Simulation summary

r²SCAN+D4 gives BiSI (space group C2/m) (remark: doubtful: it includes the strain energy of another functional's geometry) a ΔE_f of -0.62 eV atom⁻¹. As measured, BiSI (Pnma) has a formation enthalpy of -121.2 kJ/mol (powder, 298 K, EMF with an ionic-liquid electrolyte).

PBEsol predicts that CaSe3 (space group Pc) has a ΔE_f of -0.93 eV atom⁻¹.

optB88-vdW predicts that 2H-MoTe₂ has a ΔE_f of -0.21 eV atom⁻¹. In experiments on MoTe2 (P21/m), the formation enthalpy is -84 kJ/mol (powder, 298.15 K, quoted from O'Hare and Hope).

mBEEF gives YSeO₃F (space group P2₁/m) (remark: doubtful: it includes the strain energy of another functional's geometry) a ΔE_f of -2.69 eV atom⁻¹.

WC predicts that intermetallic MgAuPdZn (space group F4̄3m) has a ΔE_f of -0.54 eV atom⁻¹.

r²SCAN predicts that Ti₂Pt₂GePb (space group R3m) has a ΔE_f of -0.78 eV atom⁻¹.

HSE06+D3(BJ) predicts that HfZrPt₂S₆Se₂ (space group Cm) has a ΔE_f of -1.17 eV atom⁻¹.

LDA predicts that CsCuC2 (space group P42/mmc) has a ΔE_f of 0.40 eV atom⁻¹.

PET-MAD-S 1.6 (machine-learned potential) gives CdHg₃S₃Te (space group R3m) a ΔE_f of -0.33 eV atom⁻¹.

MS0 predicts that Cs₃PS₃ (space group R3m) has a ΔE_f of -1.07 eV atom⁻¹.

MACE-MPA-0+D3(BJ) (machine-learned potential) gives BaAl2Te2Se2 (space group Pnc2) a ΔE_f of -1.07 eV atom⁻¹.

PBEsol predicts that Ta₂CO (space group P4/mmm) has a ΔE_f of -0.90 eV atom⁻¹.

PBEsol predicts that zirconium palladium silicide (ZrPdSi) (space group F4̄3m) has a ΔE_f of -0.83 eV atom⁻¹.

PBEsol gives Mg₂Hg₂SSe₃ (space group P3m1) a ΔE_f of -0.70 eV atom⁻¹.

vdW-DF3-opt1 gives barium strontium arsenide (BaSrAs₂) (space group P6̄m2) a ΔE_f of -1.12 eV atom⁻¹.

HSE06 gives RuPt4 (space group R-3m) a ΔE_f of 0.00 eV atom⁻¹.